First-principles data

Crystal; Space group; Case; observed; Theory; Remark; Result
TaHfWC3; I4mm; -; -; PET-OMat-S (machine-learned potential); -; "elastic stiffness constant C44 139.3 GPa; Poisson's ratio (Hill) 0.250; aggregate compressional wave velocity V_P 6.086 km s⁻¹; transverse sound velocity v_t of the polycrystalline aggregate 3.514 km s⁻¹; θ_D^el 516.9 K"
ordered InP0.5As0.5; P-4m2; -; -; PET-MAD-S 1.6 (machine-learned potential); -; energy difference ΔE with respect to the Pca21 phase -132.0 meV/atom
tetragonal bismuth oxybromide; P4/nmm; -; -; RPBE+D3; -; "shear modulus (VRH average) 22.35 GPa; Hill-averaged Young's modulus 56.12 GPa; elastic stiffness constant C11 107.1 GPa; elastic stiffness constant C12 50.52 GPa; elastic stiffness constant C13 20.67 GPa"
H2SeO3; P1; -; -; r2SCAN+D3(BJ); doubtful; hole effective mass m_h* harmonically averaged over directions 2.636 mₑ
TiSn3O8; Pmmm; -; -; DFT (r2SCAN); doubtful: it includes the strain energy of another functional's geometry; ΔE_f -2.0 eV/atom
L10 MnPd; P4/mmm; +1.5% shear strain between [100] and [001]; -; DFT-PBE; -; net magnetic moment μ 0.0 μB/atom
3R-WS2; R3m; +2% biaxial strain in the (10-10) plane, other dimensions held; unstrained WS2 (P63/mmc): highest zone-centre phonon 438.3 cm⁻¹ (powder, 300 K, infrared reflectance); GFN1-xTB (tight binding); without LO-TO splitting; ω_max(Γ) 438 cm^-1
CaMgTi2O6; Imm2; -; -; rSCAN; -; hole effective mass m_h* harmonically averaged over directions 0.991 mₑ
InGaAl2N4; P-42m; -1.6% uniaxial strain along [001]; -; DFT-PBEsol; -; calculated smallest valence-to-conduction band gap at the same k-point 1.937 eV
rock-salt TiC; Fm-3m; -2% uniaxial strain along [001]; unstrained TiC (Fm-3m): volume 10.13 Å³/atom (diffraction); DFT-PBE; -; volume per atom 10 Å3/atom
nickel; I4/mmm; -; Ni (fcc, Fm-3m): saturation moment per atom 0.604 μB; DFT (LDA); -; net magnetic moment μ 0.5 μB/atom
SnBiSbSe4; -; atomically thin sheet; -; DFT-PBE; -; lowest q = 0 optical phonon frequency ν_opt (minus sign if imaginary) 29.61 cm^-1
Mg4Sn2SiGeN8; P1; -; -; DFT-PBEsol; doubtful; hole effective mass m_h* harmonically averaged over directions 0.618 mₑ
BaSrZr2O6; Fm-3m; at 16 GPa; -; DFT-PBEsol; -; volume per atom 13 Å3/atom
Sr2SnZrO6; I4/m; -; -; DFT-PBEsol; -; ΔE_f -2.9 eV/atom
Al2Cu; P-3m1; +4.5% biaxial strain in the (11-20) plane; -; WC; -; "D(E) averaged from about 0.2 eV below to about 0.2 eV above E_F 0.267 states/eV per atom; mean carrier speed at the Fermi energy 10.42 10⁵ m/s"
TiSSe; -; sheet, on the lattice of ZrSSe; -; PW91; -; CBM depth below vacuum 5.6 eV
SiZrTa2O8; P-4m2; -; -; DFT-PBEsol; doubtful: it includes the strain energy of another functional's geometry; ΔE_f -2.6 eV/atom
Al4AsPSb2; Pm; -; -; DFT-PBE; -; average electron effective mass 0.33 mₑ
AlB5N4P2; Cm; at 4 GPa; -; GFN1-xTB (tight binding); -; volume per atom 11 Å3/atom
AgBSi; P63/mmc; at 7.5 GPa; -; DFT-PBE; -; D(E) averaged from about 0.2 eV below to about 0.2 eV above E_F 0.143 states/eV per atom
Mn2Co4GeSb; R-3m; -2% biaxial strain in the (0001) plane; -; DFT-PBEsol; -; "D(E) averaged from about 0.2 eV below to about 0.2 eV above E_F 0.582 states/eV per atom; spin polarisation near the Fermi level -14.79 %; maximum spin magnetic moment on a single atom 3.024 μ_B"
GeSi5C6; P31m; -0.5% equibiaxial strain in (10-10); -; GFN1-xTB (tight binding); -; calculated band gap E_g 2.8 eV
RuNi3Si4; Pm; +0.5% biaxial strain in the (001) plane; -; DFT-PBE; -; volume per atom 13 Å3/atom